Computed values

Q: What does r2SCAN+rVV10 give for Y4As2Se3 (space group P-3m1)?
A: The formation energy per atom is -1.93 eV/atom.

Task: estimate the r2SCAN+U result for Al3TaMo4O20 (space group P-1, no. 2).
Answer: formation energy per atom -2.28 eV/atom

Task: estimate the DFT-r2SCAN result for Cu24Al7As (space group Pm-3m).
Answer: formation energy per atom -0.15 eV/atom

Task: estimate the DFT-r2SCAN result for CaLaInSnO6 (space group Pc, no. 7).
Answer: formation energy per atom -2.65 eV/atom

Q: What does r2SCAN+rVV10 give for CuMgZn8S9Cl (space group Pmc21, no. 26)?
A: The formation energy per atom is -1.01 eV/atom.

Task: estimate the DFT-r2SCAN result for Ra24Si8O39(O2) (space group I4/m, no. 87) (treated as non-magnetic).
Answer: formation energy per atom -2.98 eV/atom

Task: estimate the r2SCAN+rVV10 result for YZnAsO (space group R-3m, no. 166).
Answer: formation energy per atom -2.05 eV/atom

Q: What does DFT-r2SCAN give for Nd3SiN3 (space group P21/m, no. 11)?
A: The formation energy per atom is -1.35 eV/atom.

Q: What does DFT-r2SCAN give for V4Tc (space group I4/m, no. 87)?
A: The formation energy per atom is -0.25 eV/atom.

Q: What does r2SCAN+rVV10 give for Nb4PS9 (space group P3m1, no. 156)?
A: The formation energy per atom is -0.94 eV/atom.

Q: What does DFT-r2SCAN give for orthorhombic PdGe?
A: The formation energy per atom is -0.42 eV/atom.

Task: estimate the r2SCAN+rVV10 result for Ca3La2Ni7 (space group P-3m1, no. 164).
Answer: formation energy per atom -0.04 eV/atom

Q: What does DFT-r2SCAN give for YPd2P2 (space group I4/mmm)?
A: The formation energy per atom is -1.02 eV/atom.

Q: What does DFT-r2SCAN give for Ba2Ca(BO3)2 (space group C2/m)?
A: The formation energy per atom is -3.10 eV/atom.

Task: estimate the r2SCAN+D4 result for 2H-LaBr2 (space group P63/mmc).
Answer: formation energy per atom -2.07 eV/atom

Q: What does DFT-r2SCAN give for HoCd2NbO6 (space group P21, no. 4)?
A: The formation energy per atom is -2.56 eV/atom.

Q: What does DFT-r2SCAN give for ordered Ag2ZnBr1.5Cl2.5 (space group P-43m, no. 215)?
A: The formation energy per atom is -0.84 eV/atom.

Q: What does DFT-r2SCAN give for La6Nd2O10NF (space group P2/m) (no spin)?
A: The formation energy per atom is -3.50 eV/atom.

Q: What does DFT-r2SCAN give for BaTi4O3N3 (space group I4/mmm, no. 139)?
A: The formation energy per atom is -2.55 eV/atom.

Task: estimate the DFT-r2SCAN result for ordered W0.3125Mo0.6875 (space group Pm, no. 6).
Answer: formation energy per atom 0.00 eV/atom

Task: estimate the DFT-r2SCAN result for TiVO4 (space group C2/m, no. 12).
Answer: formation energy per atom -2.97 eV/atom

Task: estimate the DFT-HSE06 result for Sb2O5 (space group Pnn2, no. 34).
Answer: formation energy per atom -1.19 eV/atom
Experimentally, Sb2O5 (C2/c) has a formation enthalpy of -230 kcal/mol (291 K).

Task: estimate the DFT-r2SCAN result for SrCaSn (space group Pnma, no. 62).
Answer: formation energy per atom -0.81 eV/atom

Task: estimate the DFT-r2SCAN result for Na3AlO2 (space group P-3m1, no. 164).
Answer: formation energy per atom -1.68 eV/atom

Q: What does r2SCAN+U+rVV10 give for MnV2F12 (space group P21, no. 4)?
A: The formation energy per atom is -2.84 eV/atom.

Q: What does DFT-r2SCAN give for BaHf(BO3)2 (space group R-3c, no. 167)?
A: The formation energy per atom is -3.22 eV/atom.

Task: estimate the r2SCAN+U result for Sr4Co3TeO12 (space group R-3).
Answer: formation energy per atom -2.06 eV/atom

Task: estimate the DFT-r2SCAN result for Sc2Rh3Pb2 (space group P4/mmm, no. 123).
Answer: formation energy per atom -0.64 eV/atom

Q: What does DFT-r2SCAN give for Zr3Al2 (space group P42/mnm, no. 136)?
A: The formation energy per atom is -0.44 eV/atom.
In experiments on it, the formation enthalpy is -245 kJ/mol, or -0.5079 eV/atom (tetragonal Al2Zr3 type (tP20), 298 K, solution calorimetry in liquid Al).

Task: estimate the r2SCAN+rVV10 result for AsN (space group P63mc, no. 186).
Answer: formation energy per atom 0.58 eV/atom

Q: What does DFT-r2SCAN give for PaPt2Ga (space group Pnma) (no spin)?
A: The formation energy per atom is -0.94 eV/atom.

Q: What does DFT-r2SCAN give for Nb10Ge7 (space group P-31m, no. 162)?
A: The formation energy per atom is -0.52 eV/atom.